Calculated properties

Ca3NF3 (P21/m) / HSE06 hybrid DFT / lowest optical phonon at the zone centre (negative if imaginary) 71.23 cm⁻¹
CdThF6 (Fm-3m, cubic), on the lattice of CaThF6 / r2SCAN meta-GGA (remark: without LO-TO splitting) / top optical phonon 570 cm-1
RhSn2 (Fm-3m, cubic), -1% biaxial strain in the (001) plane / rev-vdW-DF2 / lowest optical phonon at the zone centre (negative if imaginary) 128.2 cm⁻¹
zircon-type HfSiO4, +4.5% shear strain between [110] and [001] / r2SCAN meta-GGA / lowest optical phonon at the zone centre (negative if imaginary) 144.6 cm⁻¹ / mean lattice thermal conductivity at 300 K 17.88 W/(m K) / lattice thermal conductivity across the c axis at 300 K 17.37 W/(m K) / lattice thermal conductivity along the c axis at 300 K 18.91 W/(m K) / mean lattice thermal conductivity at 300 K with a single isotope of each element 17.99 W/(m K); vs experiment: unstrained HfSiO4 (I41/amd): thermal conductivity 13.3 W/(m K) (polycrystal, 97.6% dense, 303 K, laser flash and hot disk), thermal conductivity 11 W/(m K) (polycrystal, 295 K)
tetragonal SrHfO3 (I4/mcm, tetragonal) / r2SCAN meta-GGA / volume 14 Å³/atom
Sr2Au3Pb (R-3m) / HSE06 hybrid DFT (remark: without LO-TO splitting) / top optical phonon 132 cm-1
beta-AuSe (C2/m, monoclinic), +1.5% uniaxial strain along [001] / r2SCAN+D3(BJ) (remark: without LO-TO splitting) / top optical phonon 229 cm-1
Al2S2BrI (Pmm2, orthorhombic) / SG4 / mean electronic relative permittivity 5.039 / long-wavelength refractive index (mean over directions) 2.245
In5Si (P2/m, monoclinic) / PET-OMat-S (machine-learned potential) / highest zone-centre vibration of the computed cell 218.3 cm⁻¹
MgTl2O2 (R-3m, rhombohedral) / rev-vdW-DF2 / volume 17 Å³/atom
Nb2Mn3Ge (R-3m) / DFT-LDA / density of states within about 0.2 eV of the Fermi level 1.137 states/eV per atom / spin polarisation near the Fermi level 52.81 % / largest spin moment on one atom 1.010 μB
SrMg2La (P4/mmm, tetragonal) / MACE-MPA-0 (machine-learned potential) / elastic constant C44 22.26 GPa / Poisson's ratio (Hill average) 0.250
Ca2Co3Au (R-3m) / DFT (PBEsol) / volume 16 Å³/atom
ZnHfN2 (R-3m, rhombohedral) / SOGGA / calculated smallest direct gap 1.966 eV
TiWSi4 (F222, orthorhombic) / PET-OMat-S (machine-learned potential) (remark: without LO-TO splitting) / top optical phonon 444 cm-1
Ra2SrCaBr8 (C2/m, monoclinic) / MS-PBEl / volume 38 Å³/atom